## Mg$_{3}$MnNi$_{2}$ [Fd$\bar{3}$m]
r2SCAN results
formation enthalpy: -0.17 eV per atom

## Rh2CuZn3 [Cmmm], (110) surface
r2SCAN+rVV10 results
γ$_{surf}$: 2.15 J/m2

## Y$_{2}$NbCo$_{2}$ (011) [Immm]
r2SCAN results
work function: 3.18 eV

## Sr$_{2}$FeN$_{2}$ [P$\bar{1}$]
r2SCAN results
remark: the magnetic order is undecided
net magnetization: 0.08 μ_B/atom

## Sc$_{6}$AsSe$_{3}$ [P2$_{1}$/m]
r2SCAN results
calculated band-gap energy: 0.00 eV

## Ag3Sn2Ge3P6 [I-43m]
r2SCAN results
shear modulus: 37 GPa
tensile modulus: 94 GPa

## L21 Ru$_{2}$VGe
r2SCAN results
remark: the magnetic order is undecided
maximum atomic magnetic moment μ$_{max}$: 1.04 μ_B
magnetic polarization J: 0.22 T
Fermi-level spin polarization magnitude: 98 %
E(lowest non-FM order) − E(FM): 4 meV per magnetic atom

## Tl$_{2}$ThTe$_{3}$ [C2/m]
HSE06 results
calculated band-gap energy: 1.89 eV

## La$_{11}$Au$_{12}$SiBi$_{16}$ [P1]
HSEsol results
net magnetization: 0.00 μ_B/atom

## Ca$_{3}$MoO$_{6}$ [P2$_{1}$/c]
r2SCAN+rVV10 results
volume: 12.7 Å3/atom

## Mg$_{4}$NiRh [P6$_{2}$22]
r2SCAN+rVV10 results
net magnetization: 0.00 μ_B/atom

## MnNiP$_{2}$ [Pmc2$_{1}$]
r2SCAN results
maximum atomic magnetic moment μ$_{max}$: 1.96 μ_B
magnetic polarization J: 0.00 T
Fermi-level spin polarization magnitude: 0.00 %
E(lowest non-FM order) − E(FM): -56 meV per magnetic atom

## hexagonal ZnTe [P6$_{3}$mc]
r2SCAN results
volume: 28.6 Å3/atom
measured: volume = 27.59 Å³/atom (diffraction)

## Mn$_{3}$Co$_{8}$Si$_{5}$ [Pm$\bar{3}$m], dilute Ir dopant
r2SCAN results
solution energy of Ir relative to its pure element: -0.60 eV
E$_{sol}$(Ir) at the solubility limit: 0.48 eV
Ir solute misfit volume ΔV: 6.3 Å3

## Ni$_{2}$V$_{4}$O$_{9}$ (012) [P$\bar{1}$]
r2SCAN results
work function: 4.41 eV

## BaNd$_{2}$O$_{4}$ [Pnma]
r2SCAN, of the electrons alone, at long wavelengths results
optical index n: 2.051
double refraction: 0.045

## Pb3Te2Br2 [C2/m]
r2SCAN+rVV10 results
volume: 35.8 Å3/atom

## ThAuAl2 [Cmcm]
r2SCAN results
shear modulus: 32 GPa
tensile modulus: 88 GPa

## AgIn3As2Te2 [P-4m2], interstitial H
r2SCAN+rVV10, against HSE06's band edges results
formation energy of H_i⁺ at the VBM: 1.23 eV

## W2N3 [Cm], dilute Cl solute
r2SCAN results
solution energy of Cl on the N site: 1.66 eV
ΔH$_{sol}$(Cl on N site) at saturation: 3.02 eV
relaxation volume of Cl on the N site: 6.2 Å3

## α-Ge$_{3}$N$_{4}$, point defect Fe$_{Ge}$
r2SCAN, against HSE06's band edges results
donor ionisation energy (E$_{C}$ − E$_{D}$): 3.05 eV
energy of the defect's acceptor level (E$_{VBM}$ = 0): 1.50 eV
depth of the deepest CTL from the closest band edge: 1.50 eV
peak emission energy E$_{em}$ of the defect: 1.73 eV
classical capture barrier height in the configuration coordinate diagram: 1.34 eV

## ScPtCd [P$\bar{6}$2m]
r2SCAN results
bulk modulus K: 112 GPa

## MgAlSi [Pnma], (001) surface
PBEsol results
γ$_{surf}$: 0.83 J/m2

## ThCr2Si2-type LaCo$_{2}$Si$_{2}$ (001)
r2SCAN results
r²SCAN adsorption energy of H$_{2}$O: -0.80 eV
r²SCAN adsorption energy of NH$_{3}$: -0.61 eV
ΔE$_{ad}$(H$_{2}$O) − ΔE$_{ad}$(NH$_{3}$) from DFT with r²SCAN: -0.193 eV

## Th$_{3}$Pd$_{4}$ (11$\bar{2}$0) [R$\bar{3}$]
r2SCAN+rVV10 results
work function: 3.55 eV

## Ca23Hf4TaO32 [Cmmm]
r2SCAN results
shear modulus: 73 GPa
tensile modulus: 179 GPa

## Bi$_{2}$TeBr [R$\bar{3}$m]
r2SCAN+rVV10 results
volume: 35.3 Å3/atom

## CuMgV$_{2}$O$_{7}$ [Cc]
r2SCAN results
shear modulus: 32 GPa
tensile modulus: 84 GPa

## TaWB$_{2}$ (111) [Amm2]
RPBE results
RPBE molecular adsorption energy of H$_{2}$O: -0.66 eV

## Lu$_{6}$In$_{5}$SbO$_{18}$ [Cm]
an optimally tuned hybrid (PBE-based, with a spin-orbit correction) results
calculated E$_{g}$,dir − E$_{g}$,fund (OT hybrid functional): 0.32 eV

## Ni2Si [Pnma]
r2SCAN results
formation enthalpy: -0.53 eV per atom
measured: formation enthalpy = -33.5 kcal/mol (298 K)

## Bi2Ti4O11 [C2/c]
HSE06 results
formation enthalpy: -2.61 eV per atom